Simulation summary

Within DFT-PBEsol, orthorhombic PtNiGeSi (space group Pmn21) is found to have a N(E) within ~0.2 eV of E_F of 0.287 states/eV per atom.
pyrite-type platinum dibismuthide(001) surface (space group Pa-3) (slab thickness = 13.4 Å) was studied in RPBE, where its N(E) within ~0.2 eV of E_F equals 0.397 states/eV per atom.
A freestanding sheet of monoclinic Bi3SbTe6 (space group Pm) (1 monolayer) was studied in DFT-HSE06, where its valence band maximum below the vacuum level equals 5.55 eV.
Within DFT-PBE, O3-NaTiO2 (remark: doubtful) is found to have a spin polarisation of the electronic states near the Fermi level of 13.93 % and a largest atomic spin magnetic moment of 0.275 μ_B.
The N_O defect (site 1 of 8) in trigonal MgZnO2 (space group P3m1) (4.17% N substitution) was studied in DFT-PBEsol, where its total spin moment m_s of the cell equals 1 μ_B and its largest atomic spin magnetic moment equals 0.499 μ_B.
Within DFT-PBEsol, rhombohedral Al4P2AsSb(11-20) surface (space group R3m) (slab thickness = 8.0 Å) is found to have a surface formation energy of 0.72 J/m².
monoclinic LaScNb2O8 (space group C2) was studied in PBE+rVV10L (remark: doubtful: it includes the strain energy of another functional's geometry), where its heat of formation equals -3.14 eV/atom.
Within DFT-r2SCAN, a freestanding sheet of monoclinic WMoSTe3 (space group C2/m) (1 monolayer) (remark: doubtful) is found to have a valence band maximum below the vacuum level of 4.79 eV.
monoclinic InGaAl4B2P8 (space group Pm) was studied in PBE+D3(BJ), where its direction-averaged hole mass m_h (harmonic mean) equals 0.296 mₑ.
The Vac_Ga× defect (site 3 of 3) in rhombohedral InGa3P4 (space group R3m) (calculated in a cell of 32 atoms) was studied in PBE+D3, where its total spin moment m_s of the cell equals 1.013 μ_B and its largest atomic spin magnetic moment equals 0.454 μ_B.
orthorhombic Ru2CoAl3(100) surface (space group Cmmm) (slab thickness = 8.3 Å) was studied in DFT-PBEsol, where its N(E) within ~0.2 eV of E_F equals 0.935 states/eV per atom.
F substituting for O (next to 2 Mn) in Ba2MnFeO6 (space group P4/mmm) (8.33% F) was studied in DFT-PBEsol, where its lattice parameter a equals 3.924 Å, its c-axis length equals 7.782 Å, its ⟨d⟩ from the doped site to its 2 NNs equals 2.104 Å and its relative variation of the volume per atom equals 2.037 %.
Ga3PAsSb (space group P3m1) was studied in DFT-PBEsol (remark: without LO-TO splitting), where its highest Γ-point phonon frequency equals 348 cm⁻¹.
Experimentally, AlN (phase not stated) has an electron affinity of 1.9 eV (clean surface, approximate). Within PBE0@PBE, zinc-blende aluminum nitride(110) surface (slab thickness = 10.9 Å) is found to have an electron affinity (EA) of 2.41 eV.
When LiGaO2 (Pna21) is measured, the volume is 10.75 Å³/atom (diffraction). Within DFT-PBEsol, tetragonal LiGaO2 (lithium gallium oxide) (space group P41212) is found to have a cell volume per atom of 11.2 Å3/atom.
Within DFT (LDA), monoclinic Pb2SiGeO8 (space group Pm) is found to have an electron effective mass of 0.31 mₑ.